First-principles data

rutile RhO2 by MACE-MPA-0 (machine-learned potential) → volume per atom 10.9 Å3/atom
B3 BeTe, under uniaxial strain of -0.5% in the [111] direction by TASK → directionally averaged hole effective mass (harmonic mean) 0.285 m_0
w-AlN, under uniaxial strain of +0.75% in the [11-20] direction by PET-MAD-S 1.6 (machine-learned potential) → volume per atom 10.4 Å3/atom [experiment: unstrained AlN (P63mc): volume 10.43 Å³/atom (diffraction)]
WC-type MoC, at 15 gigapascals by GGA-PBE → average DOS within approximately ±0.2 eV of the Fermi level 0.205 states/eV per atom, mean Fermi speed 5.797 10⁵ m/s
RbO2 [I4/mmm, No. 139] by GGA-PBEsol → directionally averaged resistivity–mean free path product 13.44 10⁻¹⁶ Ω m², product of resistivity and electron mean free path in the ab plane 22.60 10⁻¹⁶ Ω m², (ρλ)_c 7.424 10⁻¹⁶ Ω m², Poisson's ratio (Hill) 0.363
cubic GaP, under biaxial strain of +1% in the (001) plane by r²SCAN → m_e* 0.31 m_0 [experiment: GaP (F-43m): electron mass 0.25 m_e (n-type, cyclotron mass, B along [100], pulsed-field cyclotron resonance)]
L12 ScGa3 [Pm-3m], -0.75% biaxial strain in the (111) plane by GGA-PBE (remark: without LO-TO splitting) → highest-frequency Γ mode without LO–TO splitting 244 cm-1
AlB2N2P [I-4m2] by GGA-PBE → directionally averaged hole effective mass (harmonic mean) 0.399 m_0
ordered Ga0.5Sc0.5N [R3m, No. 160], same cell size and shape as GaAlN2 by GGA-PBEsol → lowest zone-centre optic mode frequency (negative when imaginary) 85.27 cm-1
B2 IrAl [Pm-3m] by PET-OMAD-S (machine-learned potential) → volume per atom 13.4 Å3/atom
Nb4CN3 [P4/mmm, No. 123] by PET-OMAD-S (machine-learned potential) → bulk modulus 305 GPa
CsCl-type RhAl by LDA (remark: without LO-TO splitting) → highest-frequency Γ mode without LO–TO splitting 287 cm-1